Calculated properties

Task: estimate the rigid-ion Morse (force field) result for kyanite (Al2SiO5) (P-1, triclinic) (+1% axial strain in the [001] direction).
Answer: atomic volume 9 Å³/atom
Measurements on unstrained Al2SiO5 (P-1) find a volume of 9.17 Å³/atom (diffraction).

Q: What does LDA+U give for Ca3TiO5 (I4/mcm)?
A: The atomic volume is 12 Å³/atom.

Task: estimate the GFN1-xTB (tight binding) result for cubic diamond (C) (pressure: 9 GPa).
Answer: atomic volume 5 Å³/atom
Experiment gives C (Fd-3m) at ambient pressure a volume of 5.67 Å³/atom (293 K, diffraction).

Task: estimate the PBEsol result for NiAs-type PtSn (-1.5% axial strain in the [0001] direction).
Answer: atomic volume 20 Å³/atom
When unstrained PtSn (P63/mmc) is measured, the volume is 19.81 Å³/atom (diffraction).